Computed values

We ran HSE06 on trirutile CoO6Ta2 and found that its theoretical lowest direct bandgap is 3.91 eV. In the lab, CoO6Ta2 (P42/mnm) shows a band gap of 3.22 eV (trirutile, powder, UV-Vis diffuse reflectance).
We ran r²SCAN on GaP and found that its Eb (hydrogenic donor) is 37.5 meV, its orbit radius of a donor electron in the hydrogenic model is 16.5 Å and its static relative permittivity εr screening a point charge is 11.4.